Calculated properties

Task: estimate the vdW-DF result for Y3Se2S2 (C2/m, no. 12).
Answer: electronic DOS in a window of about ±0.2 eV centered on the Fermi energy 0.359 states/eV per atom

Q: What does PBE0@PBE give for Ba2AlSbO6 (Fm-3m, no. 225) (lattice fixed to that of Sr2AlSbO6)?
A: The theoretical direct gap Eg,dir is 4.810 eV.

Q: What does DD-RSH-CAM give for Pb2Ta2O7 (Fd-3m, no. 227) (lattice fixed to that of Ca2Ta2O7)?
A: The theoretical direct gap Eg,dir is 2.592 eV.

Q: What does HISS give for C5FeO5 (C2/c, no. 15) ((001)-plane biaxial strain: +2%)?
A: The theoretical direct gap Eg,dir is 5.475 eV.

Task: estimate the mBEEF result for VMo2Si3C6 (P3m1, no. 156) (+3% [1-100] uniaxial strain).
Answer: electronic DOS in a window of about ±0.4 eV centered on the Fermi energy 0.285 states/eV per atom, E_strain 9.006 meV per atom and σ_uniaxial (tensile > 0) 8.661 GPa

Task: estimate the GGA-PBEsol result for Co9ZnGa2 (P4/mmm, no. 123) ((001)-plane biaxial strain: -4.5%).
Answer: cell volume per atom 10.7 Å³/atom

Task: estimate the LDA (VWN) result for ordered ScAs0.5Sb0.5 (R-3m, no. 166) (remark: doubtful: it includes the strain energy of another functional's geometry).
Answer: ΔE relative to P63/mmc 4.31 meV per atom

Task: estimate the SevenNet-l3i5 (machine-learned potential) result for NiTe (I4/m, no. 87).
Answer: cell volume per atom 19.8 Å³/atom
In the lab, NiTe (P63/mmc) shows a volume of 18.45 Å³/atom (diffraction).